PBEsol gives NbMoPt4Si6 [Pm] (-1.5% uniaxial strain along [010]) an a of 5.495 angstrom, a unit cell dimension b of 3.478 angstrom, a unit-cell parameter c of 9.245 angstrom, a ρ of 10.69 g/cm3, a mean nearest-neighbour (NN) spacing of 2.441 angstrom and a min. Si–1NN distance of 2.394 angstrom.
SevenNet-l3i5+D3(BJ) (machine-learned potential) predicts that monoclinic ordered Zr0.25Ti0.75O2 [P2/m, #10] (-3% biaxial strain parallel to (010)) has a strain energy Es of 21.37 meV per atom and an average in-plane stress (tensile positive) of -10.44 GPa.
PBE predicts that orthorhombic ordered Mg0.5Cd0.5ScV [Cmmm, #65] has an electronic density of states near the Fermi level (within about 0.2 eV) of 0.734 states/eV per atom.
PBEsol predicts that Sr3P4 [Fdd2] (+3% uniaxial strain along [001]) has a strain energy Es of 4.726 meV per atom and a tension-positive uniaxial stress of 2.031 GPa.
PBE gives monoclinic ordered WSe0.25S1.75 [Cm, #8] (-1.2% biaxial strain parallel to (100)) (remark: doubtful) a CBM effective mass of 0.46 m_e.
GLLB-SC predicts that a two-dimensional crystal of ZrSSe (ε_biax = +1.5% in plane) has a CBM effective mass of 0.55 m_e.
SevenNet-0 (machine-learned potential) predicts that tetragonal HfZr2SiO8 [P-4m2, #115] has a lowest zone-center optical phonon frequency (negative if imaginary) of -252.8 cm^-1.
GFN1-xTB (tight binding) gives tetragonal ordered InP0.5As0.5 [P-4m2, #115] (under uniaxial strain of +2% in the [001] direction, other dimensions fixed) a strain energy Es of 2.593 meV per atom and a tension-positive uniaxial stress of 1.508 GPa.
PET-MAD-S 1.6 (machine-learned potential) predicts that rhombohedral NaInCl4 [R-3m, #166] has an elastic stiffness constant C11 of 35.05 GPa, an elastic stiffness constant C12 of 48.17 GPa, an elastic stiffness constant C13 of 26.35 GPa, an elastic stiffness constant C33 of 37.80 GPa and an elastic stiffness constant C44 of 18.68 GPa.
r2SCAN predicts that LiAlTi2O6 [Pmm2] (remark: doubtful: two programs disagree under PBEsol) has a unit-cell parameter c of 4.572 angstrom.
PBEsol gives tetragonal ZrNbN2 [P4/mmm, #123] (uniaxial [001] strain of +1%) an atomic volume of 11.2 Å^3/atom.
SevenNet-l3i5 (machine-learned potential) gives AuCu3-type ScIn3 (remark: without LO-TO splitting) an ω_max(Γ) of 133 cm^-1.
PBE gives orthorhombic MnFe2 [Fmmm, #69] an a of 2.796 angstrom, a unit cell dimension b of 3.980 angstrom, a unit-cell parameter c of 12.07 angstrom, a ρ of 8.238 g/cm3, a mean nearest-neighbour (NN) spacing of 2.432 angstrom and a min. Fe–1NN distance of 2.432 angstrom.
PBEsol predicts that orthorhombic TiTaSi4 [F222, #22] (uniaxial [100] strain of +4.5%) has an electronic density of states near the Fermi level (within about 0.2 eV) of 0.256 states/eV per atom, a strain energy Es of 28.55 meV per atom and a tension-positive uniaxial stress of 13.72 GPa.
HSE06 predicts that a two-dimensional crystal of PbSnO2 (remark: doubtful: the step to a band edge, which was taken from another method's bands, may not hold here) has an ionisation energy of 6.35 eV.
r2SCAN gives L12 AuCu3 [Pm-3m] an electronic density of states near the Fermi level (within about 0.2 eV) of 0.276 states/eV per atom.
optB88-vdW gives cubic Rb4CrS4 [P-43m, #215] a CBM effective mass of 1.45 m_e.
PBE gives monoclinic Mg2SO4 [P2/c, #13] a calculated minimum direct band gap of 1.593 eV.
HSE06@PBE gives trigonal Li2Pb2Mg2O5 [P-3m1, #164] (lattice fixed to that of Li2Ba2Mg2O5) a calculated energy band gap of 1.54 eV.
PBEsol predicts that CdZnO2 [R3m] has an atomic volume of 13.8 Å^3/atom.
PET-OMat-S (machine-learned potential) gives B2AsSb [R3m] an atomic volume of 16.2 Å^3/atom.
PBE gives monoclinic Pb5SnS4Se2 [C2/m, #12] (uniaxial [010] strain of -3%) an a of 22.38 angstrom, a unit cell dimension b of 4.153 angstrom, a unit-cell parameter c of 7.463 angstrom, a ρ of 7.280 g/cm3, a mean nearest-neighbour (NN) spacing of 2.987 angstrom and a min. Pb–1NN distance of 2.980 angstrom.
revPBE predicts that rhombohedral ordered LiTa0.5Nb0.5O3 [R3, #146] has a calculated minimum direct band gap of 3.550 eV.
PBE predicts that tetragonal Ti3VO8 [P-4m2, #115] (uniaxial [001] strain of -3%) (remark: doubtful: the average over energy may be far from the value at the Fermi level itself, and can even change the other way) has an electronic density of states near the Fermi level (within about 0.4 eV) of 0.243 states/eV per atom and a degree of spin polarisation around EF of 85.31 %.
PBE predicts that monoclinic SiO2 [C2, #5] has a CBM effective mass of 0.58 m_e. In the lab, SiO2 (amorphous) shows an electron mass of 0.5 m_e (film, tunnelling effective mass, thermally grown thin oxide, Fowler-Nordheim tunnelling).
MEAM (force field) gives trigonal NiAl2 [P-3m1, #164] (remark: without LO-TO splitting) an ω_max(Γ) of 314 cm^-1.
MACE-MPA-0 (machine-learned potential) gives a two-dimensional crystal of TaSe2 (uniaxial strain εxx = +1.5%, x ∥ shortest lattice vector) (remark: without LO-TO splitting) an ω_max(Γ) of 245 cm^-1.
PBE+D3(BJ) gives a two-dimensional crystal of Bi2S3 a formation energy from the elements of -0.41 eV per atom.
rev-vdW-DF2 predicts that MoTeO6 [Pmn21] (+2% biaxial strain in the (010) plane) has an a of 3.856 angstrom, a unit cell dimension b of 13.26 angstrom, a unit-cell parameter c of 3.885 angstrom, a ρ of 5.345 g/cm3, a mean nearest-neighbour (NN) spacing of 1.851 angstrom and a min. Te–1NN distance of 1.827 angstrom.
PET-MAD-S 1.6 (machine-learned potential) predicts that monoclinic InCu3O2 [P2, #3] (uniaxial [100] strain of -1.2%) has a strain energy Es of 0.134 meV per atom and a tension-positive uniaxial stress of -0.230 GPa.
PBE predicts that cubic BaTiO3 has an atomic volume of 13.1 Å^3/atom. As measured, BaTiO3 (Pm-3m) has a volume of 12.87 Å³/atom (diffraction).
PBEsol gives rhombohedral ordered Cd0.25Zn0.75S0.75Se0.25 [R3m, #160] (+3% biaxial strain parallel to (0001)) a relative change in the (0001) interplanar spacing of -2.121 %.